First-principles data

Bi<sub>2</sub>TeO<sub>6</sub> (P2<sub>1</sub>/c) / r2SCANh / optical permittivity ε<sub>opt</sub> 5.14 / lowest zone-center optical phonon frequency 27 cm^-1 / highest zone-centre phonon wavenumber with the longitudinal-optical (LO) correction 818 cm^-1
KLa<sub>2</sub>NbO<sub>6</sub> (C2/m) / r2SCAN / BTE-calculated LTC along the a axis at room temperature using r2SCAN 3.94 W m⁻¹ K⁻¹ / b-axis κ<sub>l</sub> at room temperature obtained by solving the BTE with the r²SCAN functional 4.59 W m⁻¹ K⁻¹ / phonon thermal conductivity along the c axis at room temperature from r2SCAN Boltzmann transport calculations 3.11 W m⁻¹ K⁻¹ / phonon mean free path at 50% cumulative lattice thermal conductivity at room temperature (BTE, r2SCAN) 33.3 nm / mean κ<sub>lat</sub> at room temperature with no phonon–isotope scattering (r2SCAN phonon BTE) 3.85 W m⁻¹ K⁻¹ / Γ<sub>4ph</sub>/Γ<sub>total</sub> of heat-carrying phonons at room temperature (r2SCAN, BTE) 4.3 %
LaSnBi (Cmcm) / PBEsol / ρ 8.60 g/cm³ / energy above the lowest-energy combination of other phases 2 meV/atom / electronic DOS g(E<sub>F</sub>) 0.41 per eV per atom
fluorite CdF<sub>2</sub> / the Bethe-Salpeter equation for an X-ray absorption spectrum (on r2SCAN's bands) / σ<sub>abs</sub> at the first F K-edge XAS peak (BSE) 1.40 Mb
TiSn<sub>2</sub>O<sub>4</sub> (P4<sub>2</sub>/mbc) / r2SCAN0 / theoretical minimum vertical gap between the valence and conduction bands 2.89 eV / ρ 5.47 g/cm³ / energy above the lowest-energy combination of other phases 62 meV/atom; vs measured: optical gap = 1.5 eV (roughly, the onset of the photovoltage, at an unstated temperature, by surface photovoltage spectroscopy, on a powder)
Mn2V3O8 (P63mc) / r2SCAN+rVV10 / enthalpy of formation -2.48 eV/atom
Sc2Ni2Zn (P4/mbm) / r2SCAN / atomic volume 15.8 Å³/atom
Sc<sub>5</sub>Zr<sub>4</sub>N<sub>10</sub> (C2/m) / r2SCAN / lowest of the three principal plasma energies 2.34 eV / median-to-maximum ratio of the plasma frequencies along the three principal axes 0.83 / solar absorptivity of a planar surface 70 % / light transmittance τ<sub>v</sub> of a layer of thickness 10 nm under daylight illumination 59 % / negative of the ratio of the real to the imaginary part of the permittivity at 633 nm 0.00 / 633 nm reflectivity 25 %
Na<sub>2</sub>SiS<sub>3</sub> (Cmc2<sub>1</sub>), (310) slab / r2SCAN+rVV10 (remark: perhaps lowered by a distortion) / specific surface energy 0.40 J/m²
InAl<sub>3</sub>Te<sub>4</sub> (Cm) / HSEsol / atomic volume 33.2 Å³/atom
PdAg (Pm-3m), (211) slab / r2SCAN / specific surface energy 1.36 J/m²
YSb<sub>5</sub>O<sub>14</sub> (Pnma) / HSE06 / theoretical minimum vertical gap between the valence and conduction bands 1.93 eV